First-principles data

In<sub>2</sub>PbMo<sub>2</sub>O<sub>8</sub> (No. 166) by DFT-r2SCAN -> D<sub>calc</sub> 5.595 g/cm³, mean nearest-neighbour distance 1.964 Å, cell parameter a 6.073 Å, unit cell dimension c 21.09 Å, ⟨d<sub>NN</sub>⟩ (In site, 4-fold coordination) 2.736 Å
Hf<sub>4</sub>NiAs (No. 124) by DFT-PBEsol -> calculated E<sub>gap</sub> 0.00 eV
PdTe2Br6 (P-1) by rSCAN (remark: doubtful) -> m<sub>h</sub>* (harmonic average over directions) 1.754 m0
MnFeIn (Pnma) by DFT-HSE06 (remark: doubtful: it relaxed to a cell whose proportions differ from the given one's by over 8%) -> E<sub>form</sub> 0.07 eV/atom
ZnN (No. 216) by DFT-PBEsol -> elastic constant C<sub>44</sub> 47.33 GPa, Poisson's ratio from the Hill-averaged bulk and shear moduli 0.427
Co4Ni4N (I4/mmm), +3.6% uniaxial strain along [001], other dimensions held by PBEsol+DMFT -> largest paramagnetic-state d-shell local moment at long times 0.816 Bohr magnetons, highest instantaneous on-site magnetic moment of the d electrons 1.619 Bohr magnetons, quasiparticle mass renormalization 2.574
VNb<sub>5</sub>Sn<sub>2</sub> (No. 115), +1.6% biaxial strain in the (100) plane by DFT-HSE06 (remark: doubtful: the cells may differ in a second way, such as a distortion that only some of them made, so their differences needn't come from the stated change) -> DOS near E<sub>F</sub> (about ±0.2 eV) 0.677 states/eV per atom
Sc<sub>2</sub>Ti<sub>2</sub>BiSb (No. 107) by r2SCAN+rVV10 -> DOS near E<sub>F</sub> (about ±0.2 eV) 1.092 states/eV per atom
SrMg<sub>2</sub>Pt<sub>4</sub>Si<sub>4</sub> (No. 121), at 5 GPa by DFT-r2SCAN -> cell parameter a 6.882 Å, unit cell dimension c 8.262 Å, D<sub>calc</sub> 8.732 g/cm³, mean nearest-neighbour distance 2.431 Å, ⟨d<sub>NN</sub>⟩ (Pt site, 4-fold coordination) 2.404 Å
NiPdAuZn<sub>3</sub> (No. 139), +0.75% biaxial strain in the (110) plane by HSEsol -> calculated E<sub>gap</sub> 0.00 eV
Cr<sub>3</sub>Ge (No. 223), -4.5% biaxial strain in the (111) plane, other dimensions held by DFT-r2SCAN -> mean nearest-neighbour distance 2.261 Å, shortest Ge–X distance (X in the first shell) 2.437 Å, maximum distance from Ge to its first-shell neighbors 2.487 Å
Ti<sub>2</sub>Fe (No. 139), +1.5% biaxial strain in the (110) plane, other dimensions held by DFT-r2SCAN -> mean nearest-neighbour distance 2.564 Å, shortest Fe–X distance (X in the first shell) 2.564 Å, maximum distance from Fe to its first-shell neighbors 2.590 Å
LaFe2Sn (P63/mmc), on the lattice of LaFe2Ge by AM05 -> net magnetic moment μ 0.64 μB/atom
MnNiCl6 (P-31m) by rev-vdW-DF2 -> m<sub>h</sub>* (harmonic average over directions) 1.643 m0, highest spin moment of any atom 2.745 Bohr magnetons
CuAg<sub>5</sub> (No. 65), -1.5% biaxial strain in the (001) plane by SevenNet-l3i5 (machine-learned potential) -> strain energy E<sub>s</sub> 1.946 meV per atom, mean in-plane stress (negative in compression) -1.273 GPa
Pd<sub>5</sub>Cu<sub>3</sub> (No. 123), +2.25% shear strain between [100] and [001] by DFT-PBEsol -> DOS near E<sub>F</sub> (about ±0.2 eV) 1.119 states/eV per atom, strain energy E<sub>s</sub> 2.082 meV per atom, σ<sub>shear</sub> 2.216 GPa
C<sub>9</sub>H<sub>3</sub>Br<sub>2</sub>NO<sub>2</sub>S (No. 15) by r2SCAN+D4 -> average electron effective mass 6.05 m0
Cu<sub>3</sub>IrAl<sub>8</sub> (No. 221) by DFT-PBEsol -> E<sub>form</sub> -0.30 eV/atom
Zr2AlC MAX phase (P63/mmc) by MACE-MPA-0 (machine-learned potential) -> B<sub>0</sub> 133 GPa
fluorite-type americium(IV) oxide by DFT-r2SCAN -> volume per atom 12.9 Å^3/atom [experiment: volume 12.95 Å³/atom (diffraction)]
yttrium disulfide (YS<sub>2</sub>) (No. 12) by DFT-PBEsol -> average electron effective mass 0.40 m0
MnIr<sub>4</sub>CuGe<sub>2</sub> (No. 123) by PET-OMat-S (machine-learned potential) (remark: not the ground state) -> polycrystalline shear modulus in the Voigt-Reuss-Hill approximation 28.94 GPa, Hill-averaged Young's modulus 83.16 GPa, elastic constant C<sub>11</sub> 305.3 GPa, elastic constant C<sub>12</sub> 146.6 GPa, elastic constant C<sub>13</sub> 203.9 GPa, elastic constant C<sub>33</sub> 250.3 GPa
BaSnHf<sub>2</sub>O<sub>6</sub> (No. 25) by vdW-DF-cx (remark: doubtful: it includes the strain energy of another functional's geometry) -> E<sub>form</sub> -3.20 eV/atom
Mg<sub>5</sub>Zr<sub>4</sub> (No. 139), -1% biaxial strain in the (110) plane by EAM (force field) -> strain energy E<sub>s</sub> 1.305 meV per atom, mean in-plane stress (negative in compression) -0.931 GPa